r2SCAN meta-GGA gives CaIn₂Bi [#12] (remark: doubtful: the k-mesh, or the interpolation on it, may be too coarse) a length of lattice vector a of 6.556 Å, a b-axis lattice constant of 6.614 Å and a cell length c of 5.176 Å. r2SCAN meta-GGA gives TaNbW₂ [#225] a length of lattice vector a of 6.454 Å, a theoretical density of 15.85 g/cm³ and an average nearest-neighbor distance ⟨d_NN⟩ of 2.794 Å. HSE06 hybrid DFT gives NaGaAs [#12] (pressurized to 1.5 GPa) a length of lattice vector a of 9.691 Å, a b-axis lattice constant of 3.965 Å, a cell length c of 7.148 Å, a theoretical density of 4.117 g/cm³, an average nearest-neighbor distance ⟨d_NN⟩ of 2.634 Å and a minimum first-shell distance around Na of 2.896 Å. r2SCAN meta-GGA gives Cs₂NaTaSe₄ [#121] a length of lattice vector a of 8.754 Å, a cell length c of 7.436 Å, a theoretical density of 4.579 g/cm³, an average nearest-neighbor distance ⟨d_NN⟩ of 2.781 Å and a mean nearest-neighbour distance of Se of 2.410 Å. r2SCAN meta-GGA gives Hf₂RuCu [#225] a length of lattice vector a of 6.465 Å, a theoretical density of 12.82 g/cm³, an average nearest-neighbor distance ⟨d_NN⟩ of 2.799 Å, a minimum first-shell distance around Hf of 2.799 Å and a longest Hf–X distance (X = first-shell neighbor) of 2.799 Å. r2SCAN+D3(BJ) predicts that Zr₂SSe₂Te [#8] (-0.5% [010] uniaxial strain) has a length of lattice vector a of 14.38 Å, a b-axis lattice constant of 3.782 Å, a cell length c of 6.589 Å, a theoretical density of 5.207 g/cm³, an average nearest-neighbor distance ⟨d_NN⟩ of 2.657 Å and a minimum first-shell distance around Zr of 2.560 Å. As measured, C5N4 (R3c) at ambient pressure has a = 9.062, c = 11.625 Å. HSE06+D3 gives C₅N₄ [#161] (pressurized to 2 GPa) a length of lattice vector a of 8.489 Å, a cell length c of 11.14 Å, a theoretical density of 1.663 g/cm³, an average nearest-neighbor distance ⟨d_NN⟩ of 1.183 Å, a minimum first-shell distance around C of 1.145 Å and a longest C–X distance (X = first-shell neighbor) of 1.475 Å. r2SCAN meta-GGA gives CdHg₂Zn₂Te₅ [#160] a length of lattice vector a of 4.502 Å, a cell length c of 55.74 Å, a theoretical density of 6.528 g/cm³ and an average nearest-neighbor distance ⟨d_NN⟩ of 2.739 Å. r2SCAN meta-GGA gives In₄NP₃ [#38] a length of lattice vector a of 4.012 Å, a b-axis lattice constant of 8.062 Å, a cell length c of 11.36 Å, a theoretical density of 5.118 g/cm³ and an average nearest-neighbor distance ⟨d_NN⟩ of 2.370 Å. r2SCAN meta-GGA predicts that CaMgO₂ [#59] has a length of lattice vector a of 3.148 Å, a b-axis lattice constant of 4.599 Å, a cell length c of 6.398 Å, a theoretical density of 3.456 g/cm³, an average nearest-neighbor distance ⟨d_NN⟩ of 2.174 Å and a minimum first-shell distance around Ca of 2.301 Å. r2SCAN meta-GGA predicts that BaCu4As2 [Cmmm] (+2.4% biaxial strain in the (100) plane) has a length of lattice vector a of 4.027 Å, a b-axis lattice constant of 15.70 Å, a cell length c of 4.223 Å, a theoretical density of 6.733 g/cm³, an average nearest-neighbor distance ⟨d_NN⟩ of 2.564 Å and a minimum first-shell distance around Ba of 3.487 Å. When Ca4Bi6O13 (Amm2) is measured, a = 7.231 Å (powder X-ray diffraction, on the paper's own axes). r2SCAN meta-GGA gives Ca₄Bi₆O₁₃ [#38] a length of lattice vector a of 7.230 Å, a b-axis lattice constant of 17.47 Å, a cell length c of 5.935 Å, a theoretical density of 7.185 g/cm³ and an average nearest-neighbor distance ⟨d_NN⟩ of 2.149 Å.